DFT results

Q: What does LDA give for In2O [Pn-3m]?
A: The density of states within about 0.2 eV of the Fermi level is 0.521 states/eV per atom.

Task: estimate the r²SCAN result for SnGa [P63/mmc].
Answer: density of states within about 0.2 eV of the Fermi level 0.407 states/eV per atom and mean Fermi velocity 11.37 10⁵ m/s

Q: What does PBE+rVV10L give for W3Ta2CN4 [Cm]?
A: The density of states within about 0.2 eV of the Fermi level is 0.349 states/eV per atom.

Q: What does r2SCAN+D4 give for ZnCu6Mg [P4/mmm] (-1.6% equibiaxial strain in (110))?
A: The density of states within about 0.2 eV of the Fermi level is 0.278 states/eV per atom.

Task: estimate the GGA-PBEsol result for a 2D form of NbSSe.
Answer: density of states within about 0.2 eV of the Fermi level 0.890 states/eV per atom and mean in-plane Young's modulus of the sheet 90.38 N/m

Q: What does GGA-PBE give for Ti [Fm-3m]?
A: The density of states within about 0.2 eV of the Fermi level is 1.736 states/eV per atom, the mean Fermi velocity is 3.345 10⁵ m/s, the shear modulus (Hill average) is 36.83 GPa, the Young's modulus (Hill average) is 99.16 GPa and the energy relative to the hcp structure is 59.12 meV/atom.
When Ti (P63/mmc) is measured, the shear modulus is 43 GPa (approximate). When Ti (hcp, P63/mmc) is measured, the Young's modulus is 117 GPa.

Q: What does GGA-PBE give for AlGaNSb [Pmm2]?
A: The density of states within about 0.2 eV of the Fermi level is 0.312 states/eV per atom, the mean Fermi velocity is 7.165 10⁵ m/s, the shear modulus (Hill average) is 26.42 GPa and the Young's modulus (Hill average) is 70.73 GPa.

Q: What does r²SCAN give for AlNi4Ti [F-43m] (-1.6% equibiaxial strain in (001))?
A: The density of states within about 0.2 eV of the Fermi level is 0.780 states/eV per atom, the energy relative to the unstrained cell is 5.641 meV/atom and the mean in-plane stress, positive in tension is -4.627 GPa.

Q: What does WC give for FeAs [Fm-3m] (remark: not the ground state)?
A: The density of states within about 0.2 eV of the Fermi level is 1.474 states/eV per atom, the mean Fermi velocity is 3.095 10⁵ m/s, the spin polarisation near the Fermi level is -64.42 % and the largest spin moment on one atom is 2.275 μB.
In the lab, FeAs (orthorhombic MnP-type, Pnma) shows an ordered moment of 0.5 μB (powder, for Fe, 12 K, neutron diffraction).

Task: estimate the r²SCAN result for Fe3CoNi3 [Cm].
Answer: density of states within about 0.2 eV of the Fermi level 0.829 states/eV per atom, spin polarisation near the Fermi level -65.15 % and largest spin moment on one atom 2.866 μB

Q: What does GGA-PBEsol give for MoTa2 [Fmmm]?
A: The density of states within about 0.2 eV of the Fermi level is 0.862 states/eV per atom, the mean Fermi velocity is 5.871 10⁵ m/s, the shear modulus (Hill average) is 72.14 GPa, the Young's modulus (Hill average) is 195.8 GPa, the Drude plasma energy (mean over directions) is 7.908 eV and the resistivity times mean free path, ρλ (mean over directions) is 5.642 10⁻¹⁶ Ω m².

Q: What does GGA-PBEsol give for Heusler SnCoCu2 (at p = 8 GPa)?
A: The density of states within about 0.2 eV of the Fermi level is 0.740 states/eV per atom, the mean Fermi velocity is 4.300 10⁵ m/s, the spin polarisation near the Fermi level is -26.95 % and the largest spin moment on one atom is 0.471 μB.

Task: estimate the GGA-PBEsol result for VWTi2Si4 [Pmmm].
Answer: density of states within about 0.2 eV of the Fermi level 0.550 states/eV per atom

Q: What does r2SCAN+rVV10 give for Bi2SbGaTe6 [Cm] (+1.5% biaxial strain in the (100) plane, other dimensions held) (remark: doubtful)?
A: The density of states within about 0.2 eV of the Fermi level is 0.070 states/eV per atom.

Q: What does LDA+SOC give for Ni [Fm-3m]?
A: The density of states within about 0.2 eV of the Fermi level is 1.610 states/eV per atom, the mean Fermi velocity is 2.857 10⁵ m/s and the largest spin moment on one atom is 0.596 μB.
Measurements on Ni (Fm-3m) find an ordered moment of 0.6 μB (for Ni, reduced to saturation at 0 K).

Task: estimate the GGA-PBE result for Cd3Cu [Pm-3m].
Answer: density of states within about 0.2 eV of the Fermi level 0.340 states/eV per atom, mean Fermi velocity 11.99 10⁵ m/s, shear modulus (Hill average) 10.62 GPa, Young's modulus (Hill average) 30.18 GPa, elastic constant C11 80.09 GPa and elastic constant C12 54.97 GPa